DFT results

Q: What does PBEsol give for potassium hexabromoselenate (space group Fm3̄m) (+1% equibiaxial strain in (001))?
A: The volume is 31.1 Å³ per atom.
In the lab, unstrained K2SeBr6 (Fm-3m) shows a volume of 30.91 Å³/atom (diffraction).

Task: estimate the PET-OMat-S (machine-learned potential) result for CsCl-type MgLa.
Answer: volume 31.3 Å³ per atom
Measurements on it find a volume of 31.17 Å³/atom (diffraction).

Q: What does rev-vdW-DF2 give for NbSbI (space group P6̄m2)?
A: The volume is 25.5 Å³ per atom.

Task: estimate the MACE-MPA-0 (machine-learned potential) result for ordered Ba₀.₅Ca₀.₅TiO₃ (space group Cmcm).
Answer: volume 12.4 Å³ per atom

Q: What does r2SCAN give for Mg₃Sb₂P₄ (space group P4̄3m) (+2.4% equibiaxial strain in (001))?
A: The volume is 26.0 Å³ per atom.

Task: estimate the PBE result for GaAl2As3 (space group Cm) (Cm order with 39% unlike pairs).
Answer: volume 23.7 Å³ per atom

Q: What does MACE-MPA-0 (machine-learned potential) give for rocksalt titanium carbide (space group Fm3̄m) (under uniaxial strain of +1% in the [001] direction)?
A: The volume is 10.2 Å³ per atom.
Experiment gives unstrained TiC (Fm-3m) a volume of 10.13 Å³/atom (diffraction).

Task: estimate the SevenNet-0+D3(BJ) (machine-learned potential) result for Pb₃Zr₂TiO₉ (space group Pm) (-1% equibiaxial strain in (001)).
Answer: volume 14.1 Å³ per atom

Q: What does PBEsol give for tetragonal silver gallium sulfide?
A: The volume is 21.0 Å³ per atom.
Experiment gives it a volume of 21.30 Å³/atom (diffraction).

Task: estimate the CHGNet 0.3.0 (machine-learned potential) result for AgMg2GaSe4 (space group Pmn21).
Answer: volume 26.4 Å³ per atom

Task: estimate the PET-OMat-S (machine-learned potential) result for Fe₃PdNi₂ (space group C2/m).
Answer: volume 12.2 Å³ per atom

Q: What does r2SCAN give for cubic zinc sulfide?
A: The volume is 19.4 Å³ per atom.
In the lab, it shows a volume of 19.78 Å³/atom (diffraction).

Q: What does revPBE give for L12 PtCu₃?
A: The volume is 13.2 Å³ per atom.

Task: estimate the PBEsol result for ilmenite-type sodium niobate (space group R3̄).
Answer: volume 12.8 Å³ per atom
In the lab, it shows a volume of 12.83 Å³/atom (diffraction).

Q: What does PBE give for Ge3Si (space group C2/m) (-1% biaxial strain in the (001) plane)?
A: The volume is 22.7 Å³ per atom.

Task: estimate the MACE-MPA-0 (machine-learned potential) result for Zn₄HfSnO₈ (space group P2/m).
Answer: volume 12.1 Å³ per atom

Q: What does PBE give for TiWCo₆ (space group P4/mmm)?
A: The volume is 11.5 Å³ per atom.

Q: What does CHGNet 0.3.0 (machine-learned potential) give for Ga₂AlAs₃ (space group Imm2) (-1.6% equibiaxial strain in (001))?
A: The volume is 23.5 Å³ per atom.

Task: estimate the PET-OMAD-S (machine-learned potential) result for ordered Sn₀.₂₅Ge₀.₃₇₅Si₀.₃₇₅ (space group P3m1) (under 4 GPa pressure).
Answer: volume 23.0 Å³ per atom

Q: What does MACE-MPA-0 (machine-learned potential) give for TiGe₂TaO₆ (space group P4/mmm)?
A: The volume is 12.7 Å³ per atom.

Q: What does GFN1-xTB (tight binding) give for ordered In₀.₅Ga₀.₂₅Al₀.₂₅N (space group Pc) (-1.6% equibiaxial strain in (001))?
A: The volume is 14.4 Å³ per atom.

Q: What does r2SCAN give for ordered InGa₀.₅Al₀.₅O₃ (space group P6̄m2) (under 2 GPa pressure)?
A: The volume is 11.1 Å³ per atom.

Q: What does MACE-MPA-0 (machine-learned potential) give for Co₇AuIn₄ (space group P2/m)?
A: The volume is 14.5 Å³ per atom.

Q: What does rev-vdW-DF2 give for WPtS₄ (space group P6̄m2) (under 1.5 GPa pressure)?
A: The volume is 18.0 Å³ per atom.